Computed values

Nb-doped WS₂ (10^18.5 cm⁻³) grown at 650 °C with an anion share of 0.3 by VASP (PBEsol) -> log₁₀(p/cm⁻³) 17.94, dopant supersaturation -0.699 eV
AlN: AlN with 2 B and 1 Si added, and 2 Al removed, in charge state +2, structure ce80c2 by our DFT code (PBEsol) -> E − E_start 0.60 eV
Tl2Ca3O6 in C2 by r²SCAN -> V/N 15 Å3/atom [observed: Tl2Ca3O6 (Pbam): volume 14.08 Å³/atom (diffraction)]
lutetium(III) telluride in #148 by r2SCAN+rVV10 -> net magnetic moment μ 0.0 μB per atom
Y2O2Se in P-3m1 by r²SCAN -> V/N 17 Å3/atom
CsBi₂F₇ in #65 by r²SCAN -> V/N 20 Å3/atom
AcPt₂Si₂(102) in #129 by r²SCAN (remark: perhaps lowered by a distortion) -> E_surf 1.2 J/m^2
InSe: monolayer InSe with 1 Au and 2 O added, and 1 Se removed, structure 43001a by our DFT code (PBEsol) -> E − E_start -3.37 eV